Simulation summary

[GGA-PBEsol] Y2Cu3Ga (Cm): incompressibility = 92 GPa
[SevenNet-l3i5 (machine-learned potential)] ordered Zr₀.₂₅Ti₀.₇₅Si (Pm): volume = 15.7 A^3/atom
[r²SCAN+SOC] TiIr₇ (Fm-3m), biaxially strained by -2% in the (001) plane: volume = 13.9 A^3/atom
[GGA-PBEsol] HfGe (Fm-3m): formation energy per atom = -0.65 eV/atom
[GGA-PBEsol] Y₂ZnGa₃ (P3m1): lowest ω_opt(Γ) (< 0 if imaginary) = 85.24 cm⁻¹, e-ph resistivity at 300 K (I ∥ ab) = 83.66 μΩ cm, phonon contribution to the c-axis resistivity at 300 K = 206.5 μΩ cm, electron-phonon interaction constant lambda = 1.463, mean free path of electrons at 300 K = 2.273 nm
[GGA-PBEsol] Ru4RhAl5 (P4/m): elastic stiffness constant C33 = 345.8 GPa, elastic stiffness constant C44 = 130.7 GPa, polycrystalline Poisson's ratio ν (Hill average) = 0.277, polycrystalline longitudinal sound velocity = 6.772 km s⁻¹, v_t (polycrystal) = 3.762 km s⁻¹, Debye temperature Θ_D from the average sound velocity = 528.4 K
[r²SCAN] Sc₃Se₂P₂ (C2/m): volume = 22.1 A^3/atom
[PET-OMat-S (machine-learned potential)] BaCaBeSb₂ (Cmc2₁), biaxially strained by -1.6% in the (100) plane: volume = 29.7 A^3/atom
[HISS] NiAs-type NbS (P63/mmc), +2% uniaxial strain along [1-100], other dimensions held: computed band gap = 0.00 eV
[GGA-PBEsol] InGaAlP3 (Pmm2): polycrystalline longitudinal sound velocity = 5.923 km s⁻¹, v_t (polycrystal) = 3.312 km s⁻¹, Debye temperature Θ_D from the average sound velocity = 392.5 K
[r²SCAN] CdHg₂S₂Se (C2): hole eff. mass (directional harmonic avg.) = 0.833 mₑ
[PET-OMAD-S (machine-learned potential)] BSi₂As (I-42d), at 4.5 GPa (remark: without LO-TO splitting): top zone-centre optical mode = 793 cm⁻¹
[HSE06+BSE] hexagonal La₂O₃, biaxially strained by +1.6% in the (10-10) plane (remark: doubtful): exciton binding energy (lowest direct state) = 0.503 eV, refractive index at λ = 589 nm from the Bethe–Salpeter equation = 2.204 [observed: unstrained La2O3 (P-3m1): refractive index = 2.03 (at 589 nm)]
[GGA-PBEsol] SnNb₃C₂Ge₂ (Pmm2): lowest ω_opt(Γ) (< 0 if imaginary) = -54.48 cm⁻¹
[HSE06+D3] NS (P21/c), at 1.5 GPa: volume = 16.2 A^3/atom
[SevenNet-0 (machine-learned potential)] BaSi2 (P6/mmm), -3% biaxial strain in the (11-20) plane: volume = 25.2 A^3/atom [observed: unstrained BaSi2 (P6/mmm): volume = 26.87 Å³/atom (diffraction)]
[PET-OMAD-S (machine-learned potential)] PdPt3Zn4 (P4/mmm): elastic stiffness constant C44 = 81.87 GPa, polycrystalline Poisson's ratio ν (Hill average) = 0.335, polycrystalline longitudinal sound velocity = 4.311 km s⁻¹, v_t (polycrystal) = 2.149 km s⁻¹, Debye temperature Θ_D from the average sound velocity = 298.8 K
[r²SCAN] WRu₅Al₄ (P4/mmm): volume = 13.6 A^3/atom
[MACE-MPA-0 (machine-learned potential)] Cu5InAl4 (P4/mmm) (remark: doubtful: it relaxed to a cell whose proportions differ from the given one's by over 8%): volume = 14.2 A^3/atom
[r²SCAN] CsAlSi (P-6m2): unit cell dimension a = 4.256 Å, unit-cell edge length c = 6.250 Å, ρ = 3.183 g cm⁻³, nearest-neighbor distance averaged over all atoms = 2.963 Å
[GGA-PBEsol] ZnMn₃Te₄ (R3m) (remark: not the ground state): lowest ω_opt(Γ) (< 0 if imaginary) = 25.19 cm⁻¹
[GGA-PBEsol] Nb₂IrZn (P4/mmm): D(E) averaged from about 0.2 eV below to about 0.2 eV above E_F = 0.775 states/eV per atom, Fermi-surface average of v_F = 4.474 10⁵ m/s, arithmetic mean of the Voigt and Reuss shear moduli = 92.10 GPa, Hill-averaged Young's modulus = 239.3 GPa, elastic stiffness constant C11 = 346.7 GPa, elastic stiffness constant C12 = 125.6 GPa
[GGA-PBEsol] YCuZn (Cmcm), on the lattice of YPdZn: intrinsic resistivity at 300 K = 32.0 μΩ cm
[r²SCAN] MgAl₂O₄ spinel (Fd-3m), uniaxial strain ∥ [110]: -1%: lowest ω_opt(Γ) (< 0 if imaginary) = 262.2 cm⁻¹, relative permittivity ε_r (electronic contribution, averaged over directions) = 2.900, long-wavelength refractive index n_∞ averaged over polarisation directions = 1.703 [observed: unstrained MgAl2O4 (Fd-3m): electronic permittivity = 2.95 (square of refractive index, labelled sodium D line); unstrained MgAl2O4 (spinel, Fd-3m): refractive index = 1.717 (single crystal, at 589 nm)]
[GW (G0W0 from PBE)] PtTeCl2 (P21/m): computed band gap = 2.26 eV
[HSE] SrCaLa₄In₂N₂ (I4/mmm), uniaxial strain ∥ [110]: +3.6% (remark: without LO-TO splitting): top zone-centre optical mode = 393 cm⁻¹
[r²SCAN] BaFBr (P4/nmm), in the unit cell of SrFBr: nearest-neighbor distance averaged over all atoms = 2.787 Å, ⟨d_NN⟩ (Ba site, 4-fold coordination) = 2.574 Å
[PET-OMat-S (machine-learned potential)] Hf₃Rh (Fm-3m), in the unit cell of Nb₃Rh: lowest ω_opt(Γ) (< 0 if imaginary) = 138.3 cm⁻¹
[PET-OMat-S (machine-learned potential)] ZrPdGe (P-6m2): elastic stiffness constant C44 = 62.32 GPa, polycrystalline Poisson's ratio ν (Hill average) = 0.298, polycrystalline longitudinal sound velocity = 5.156 km s⁻¹, v_t (polycrystal) = 2.764 km s⁻¹, Debye temperature Θ_D from the average sound velocity = 354.2 K
[SOGGA] EuMn₂As₂ (P-3m1) (remark: not the ground state): volume = 18.2 A^3/atom
[GGA-PBEsol] NaGaIn₂Cl₆ (R-3): static ε_r = 18.3
[PET-MAD-S 1.6 (machine-learned potential)] CdHg2ZnTeS3 (Amm2), +2.25% shear strain between [010] and [001]: lowest ω_opt(Γ) (< 0 if imaginary) = 19.49 cm⁻¹